Formula & Symmetry & Case & Method & Remark & Result & experiment \\
\hline
Y$_8$Pd & P$\bar{6}$2m & -2.4% biaxial strain in the (0001) plane & AM05 & - & density of states within about 0.2 eV of the Fermi level 1.264 states/eV per atom & - \\
In$_3$Ga$_4$SbAs$_6$ & R3m & +1% biaxial strain in the (0001) plane & r2SCAN & - & volume 26.5 Å³ per atom & - \\
ordered HgSnS$_{0.5}$Te$_{1.5}$ & Pmmm & - & GAM & - & formation energy -0.01 eV per atom & - \\
C3NH5Cl & - & sheet & mBEEF & doubtful & hole mass (harmonic mean over directions) 2.885 m_e & - \\
Ca2Ni6SnC & R-3m & +2.4% biaxial strain in the (0001) plane & SevenNet-0 (machine-learned potential) & - & volume 16.0 Å³ per atom & - \\
SrSnS$_2$ & Amm2 & - & PET-OMAD-S (machine-learned potential) & - & volume 23.9 Å³ per atom & - \\
C$_2$Cl$_4$N$_3$P & Cmcm & -2% uniaxial strain along [001] & r2SCAN+rVV10 & - & hole mass (harmonic mean over directions) 1.796 m_e; energy relative to the unstrained cell 0.959 meV/atom; uniaxial stress, positive in tension -0.879 GPa & - \\
K$_2$AgAuS$_2$ & C2/m & - & HSE06 & - & formation energy -0.79 eV per atom & - \\
Fe6SiC2F6 & P-31m & - & r2SCAN+rVV10 & - & theoretical band gap 0.00 eV & - \\
ordered Pd$_2$Al$_{1.5}$Ga$_{1.5}$ & Pc & - & PET-OMAD-S (machine-learned potential) & - & bulk modulus 126 GPa & - \\
C$_3$H$_9$ClSi & P2$_1$/m & +3.6% shear strain between [001] and [010] & r2SCAN & - & theoretical band gap 6.41 eV & - \\
ordered Pb$_3$Mo$_{0.5}$W$_{1.5}$O$_9$ & R3 & - & r2SCAN & - & formation energy -1.90 eV per atom & - \\
LiLuS$_2$ & R$\bar{3}$m & -3% biaxial strain in the (0001) plane & LDA & - & volume 17.3 Å³ per atom & - \\
Ti$_2$CuAl & P2$_1$/m & +2.4% uniaxial strain along [100], other dimensions held & vdW-DF & - & density of states within about 0.2 eV of the Fermi level 0.786 states/eV per atom & - \\
Ba$_4$O$_2$TeSe & Amm2 & on the lattice of Sr4O2TeSe & LDA & - & theoretical band gap 1.33 eV & - \\
InGa$_5$AsP$_5$ & P3m1 & - & PBEsol & - & hole mass (harmonic mean over directions) 0.219 m_e & - \\
CoPtIr$_2$Ge$_2$Si$_6$ & Pm & -3% biaxial strain in the (001) plane, other dimensions held & MS-PBEl & - & density of states within about 0.4 eV of the Fermi level 0.259 states/eV per atom & - \\
Na2InGaSe4 & Amm2 & - & LAK & - & formation energy -0.99 eV per atom & - \\
hexagonal FeGe & - & +2.4% uniaxial strain along [11-20] & PBEsol & - & volume 14.0 Å³ per atom & unstrained FeGe (P213): volume 12.89 Å³/atom (diffraction) \\
Ni$_3$GeS$_4$ & Pmm2 & - & r2SCAN & - & lattice constant a 3.596 Å; lattice constant b 7.166 Å; lattice constant c 5.157 Å; density 4.710 g/cm³; mean distance to the nearest neighbour 2.180 Å & - \\
Cs$_3$ReH$_6$ & Fm$\bar{3}$m & - & SCAN+rVV10 & - & net magnetic moment 0.20 μB per atom & - \\
TiPdNi4 & F-43m & - & vdW-DF2 & - & volume 13.2 Å³ per atom & - \\
ordered Ti$_{0.25}$Zr$_{0.75}$SSe & P3m1 & on the lattice of TiW3S4Se4 & LDA & - & density of states within about 0.4 eV of the Fermi level 0.586 states/eV per atom & - \\
CaCu$_2$VS$_4$ & I$\bar{4}$2m & at 3 GPa & SCAN & - & net magnetic moment 0.12 μB per atom & - \\
LaO$_2$ & I4$_1$/amd & - & MS1 & doubtful: a missing or small moment may come from starting with too little spin, or none & theoretical band gap 0.00 eV & - \\
C8H6I4 & P-1 & - & SCAN & - & theoretical smallest direct gap 2.822 eV & - \\
ordered Zn$_{0.2}$Cd$_{0.2}$Hg$_{0.6}$S$_{0.4}$Te$_{0.6}$ & Pm & -0.5% biaxial strain in the (001) plane & SOGGA & - & volume 28.7 Å³ per atom & - \\
MoCoPt$_2$ & P4/mmm & - & LDA & - & density of states within about 0.2 eV of the Fermi level 1.506 states/eV per atom; mean Fermi velocity 2.521 10⁵ m/s; spin polarisation near the Fermi level 5.63 %; largest spin moment on one atom 0.370 μB & - \\
MgRuCuZn & Pmmm & +3.6% biaxial strain in the (001) plane & r2SCAN & - & density of states within about 0.2 eV of the Fermi level 0.460 states/eV per atom; mean Fermi velocity 4.137 10⁵ m/s; energy relative to the unstrained cell 24.76 meV/atom; mean in-plane stress, positive in tension 7.355 GPa & - \\
Ba$_4$W$_2$SO$_7$ & C2/m & - & r2SCAN & - & mean distance from the W site to its 6 nearest neighbours 2.085 Å & - \\
Cu$_3$VSSe$_3$ & R3m & - & TASK & doubtful & mean electron effective mass 1.97 electron masses & - \\
TaNb$_4$VC$_3$ & Cm & - & PBEsol & - & density of states within about 0.2 eV of the Fermi level 0.419 states/eV per atom & - \\